First-principles data

Measurements on PbF2 (Fm-3m) find a volume of 18.02 Å³/atom (diffraction). Within r2SCAN, PbF2 (P41212) is found to have a cell volume per atom of 18 Å³ per atom.

Within WC, KCsClI (P4/mmm) (at 2 GPa) (remark: doubtful) is found to have a reciprocal of the direction-averaged inverse hole effective mass of 0.785 m_0.

GaIn₂PSb₂ (I4̄m2) (ε = +2% along [001], all other strain components zero) was studied in r2SCAN, where its lowest ω_opt(Γ) (< 0 if imaginary) equals 49.36 cm⁻¹.

BrCl₃Cs₂Rb₂ (P4mm) ((100) plane strained biaxially by -0.8%) was studied in PBE+D4, where its cell volume per atom equals 35 Å³ per atom.

H2ZnSO5 (P-1) (-3.6% biaxial strain in the (100) plane) was studied in LDA, where its reciprocal of the direction-averaged inverse hole effective mass equals 2.001 m_0.

Within vdW-DF-cx, CaO₂ (calcium dioxide) (I4/mmm) (in the SrO₂ lattice) is found to have a reciprocal of the direction-averaged inverse hole effective mass of 2.020 m_0.

Bi₂I₂MnP₂ (R3̄m) was studied in rev-vdW-DF2, where its net magnetic moment μ equals 0.7 Bohr magnetons per atom.

CdMgSSe (P3m1) (in the MgZnSSe lattice) was studied in HSE06, where its calculated energy band gap equals 2.6 eV.

Within PBE, LaI₃ (lanthanum(III) iodide) (P6₃/m) is found to have a cell volume per atom of 41 Å³ per atom.

MgO₆Zn₅ (P31m) ((0001) plane strained biaxially by -1.5%) was studied in PBE, where its a equals 5.608 Å, its cell length c equals 5.358 Å, its mass density equals 5.088 g/cc, its mean NN distance equals 1.985 Å, its shortest Mg nearest-neighbour distance equals 1.971 Å and its longest Mg–neighbour distance in the first coordination sphere equals 1.984 Å.

Ba2CrSO6 (I4/mmm) was studied in r2SCAN, where its net magnetic moment μ equals 0.4 Bohr magnetons per atom.

CuF₈Na₄Pd (P1̄) ((100) plane strained biaxially by +1.6%, remaining dimensions unchanged) was studied in vdW-DF-cx, where its maximum site-projected spin moment equals 0.674 Bohr magnetons.

Ba₂BiO₆Ta (P4/mmm) (in the Sr₂BiTaO₆ lattice) was studied in r2SCAN, where its mean NN distance equals 2.229 Å and its average distance from the Ba site to its 12 nearest neighbors equals 3.000 Å.

HfZr2Nb2N5 (R3m) was studied in PET-MAD-S 1.6 (machine-learned potential) (remark: without LO-TO splitting), where its maximum zone-center phonon frequency (no LO-TO splitting) equals 531 cm⁻¹.

Within r2SCAN, F₆MnNaV (P4₂nm) is found to have a calculated band gap on the k-point mesh, which may exceed the true gap (0 if below 0.1 eV) of 1.07 eV.

Experimentally, Au (Fm-3m) has a C44 of 42 GPa (fcc, 298 K). Au (gold) (Fm3̄m) was studied in PBE, where its elastic stiffness coefficient c44 equals 26.24 GPa.